With PBEsol, we obtain for C54 titanium disilicide a volume of 14 Å³/atom. Measurements on TiSi2 (Fddd) find a volume of 14.14 Å³/atom (diffraction).

With PBEsol, we obtain for Ti2CGe MAX phase (P63/mmc) (+3% biaxial strain in the (0001) plane, other dimensions held) a resistivity at 300 K of 20 μΩ cm. In the lab, unstrained Ti2CGe (211 MAX phase, P63/mmc) shows a resistivity of 30 μΩ cm (300 K).

Calculations on cubic sodium iodide (NaI) (Fm-3m) with r²SCAN yield a hole mass (harmonic mean over directions) of 0.830 m_e.

With LDA, we obtain for rocksalt scandium monoselenide (remark: without LO-TO splitting) a highest zone-center phonon of 256 cm-1.

Calculations on cubic Al-Ag compound Al3Ag (Pm-3m) with PBEsol yield a density of 4.776 g/cm³, a mean distance to the nearest neighbour of 2.852 Å, a lattice constant a of 4.034 Å, a mean distance from Al to its 12 nearest neighbours of 2.852 Å and a mean distance from Ag to its 12 nearest neighbours of 2.852 Å.

Calculations on AlB2-type tantalum diboride with SCAN (remark: doubtful) yield a density of states within about 0.4 eV of the Fermi level of 0.295 states/eV per atom.

Calculations on L10 AuCu with PBEsol yield a density of states within about 0.2 eV of the Fermi level of 0.305 states/eV per atom, a mean Fermi velocity of 10.80 10⁵ m/s, a Drude plasma energy (mean over directions) of 8.271 eV, a Drude plasma energy (in the basal plane) of 8.223 eV, a Drude plasma energy (along c) of 8.366 eV and a resistivity times mean free path, ρλ (mean over directions) of 8.167 10⁻¹⁶ Ω m².

Calculations on zincblende zinc monosulfide with GLLB-SC yield a calculated band gap of 3.7 eV. In the lab, it shows a band gap of 3.54 eV (sphalerite, 298 K).

With r2SCAN+D3(BJ), we obtain for hexagonal ordered Ge0.5Si0.5C (P-6m2) (-1% axial strain in the [1-100] direction) a volume of 15 Å³/atom.

With HSE06@PBE, we obtain for tetragonal magnesium zinc selenide MgZn2Se3 (I-4m2) (lattice parameters set to MgZn2S3 values) a calculated band gap of 3.4 eV.

With r²SCAN, we obtain for trigonal lithium titanium oxide LiTiO2 (P-3m1) a volume of 9 Å³/atom.

Calculations on AlB2-type scandium diboride with r²SCAN yield a density of states within about 0.2 eV of the Fermi level of 0.281 states/eV per atom, a mean Fermi velocity of 6.307 10⁵ m/s, a Drude plasma energy (mean over directions) of 5.580 eV, a Drude plasma energy (in the basal plane) of 5.709 eV, a Drude plasma energy (along c) of 5.311 eV and a resistivity times mean free path, ρλ (mean over directions) of 10.57 10⁻¹⁶ Ω m².

With GW (G0W0 from PBE), we obtain for wurtzite boron monophosphide (P63mc) (biaxially strained by +2% in the (0001) plane) a calculated band gap of 1.8 eV. Experiment gives unstrained BP (F-43m) a band gap of 2.0 eV (298 K).

Calculations on orthorhombic ordered Mo0.5W0.5C (Pmc21) (2:2 superlattice) with r²SCAN yield a volume of 10 Å³/atom.

Calculations on cubic Laves phase HfZn2 (biaxially strained by +1.6% in the (001) plane) with PBEsol yield a density of states within about 0.2 eV of the Fermi level of 1.126 states/eV per atom, a Drude plasma energy (mean over directions) of 3.920 eV, a Drude plasma energy (in the basal plane) of 4.080 eV, a Drude plasma energy (along c) of 3.579 eV, a resistivity times mean free path, ρλ (mean over directions) of 9.478 10⁻¹⁶ Ω m² and a resistivity times mean free path, ρλ (in the basal plane) of 8.600 10⁻¹⁶ Ω m².

With GW (G0W0 from PBEsol), we obtain for alpha-lithium aluminium oxide (R-3m) a calculated smallest direct gap of 9.370 eV.

With PBEsol, we obtain for hexagonal nickel bismuthide (NiBi) (P63/mmc) (lattice parameters set to NiSb values) a mean distance to the nearest neighbour of 2.564 Å and a mean distance from the Bi site to its 6 nearest neighbours of 2.592 Å.

Calculations on CdO (Fm-3m) (+1.5% biaxial strain in the (111) plane) with SevenNet-0 (machine-learned potential) yield an energy relative to the unstrained cell of 3.584 meV/atom and a mean in-plane stress, positive in tension of 2.774 GPa.

With PBEsol+D3, we obtain for rutile tin(IV) oxide (biaxially strained by -3% in the (001) plane) (remark: without LO-TO splitting) a highest zone-center phonon of 787 cm-1. When unstrained SnO2 (rutile, P42/mnm) is measured, the highest zone-centre phonon is 776 cm⁻¹ (B2g Raman).

Calculations on cubic diiridium phosphide (Ir2P) (Fm-3m) with PET-OMAD-S (machine-learned potential) (remark: without LO-TO splitting) yield a highest zone-center phonon of 332 cm-1.

Calculations on fcc aluminium with PET-MAD-S 1.6 (machine-learned potential) yield a volume of 16 Å³/atom. In the lab, it shows a volume of 16.41 Å³/atom (diffraction).

Calculations on TiSi2C3 (I-4m2) (+1% biaxial strain in the (001) plane) with PBEsol yield a volume of 11 Å³/atom.

Calculations on cubic cadmium(II) telluride with GW (G0W0 from PBEsol) yield a calculated band gap of 1.3 eV. In experiments on it, the band gap is 1.5 eV (zinc blende).

With LDA, we obtain for beta-tin Si (I41/amd) a volume of 15 Å³/atom. In experiments on Si (Fd-3m), the volume is 20.02 Å³/atom (diffraction).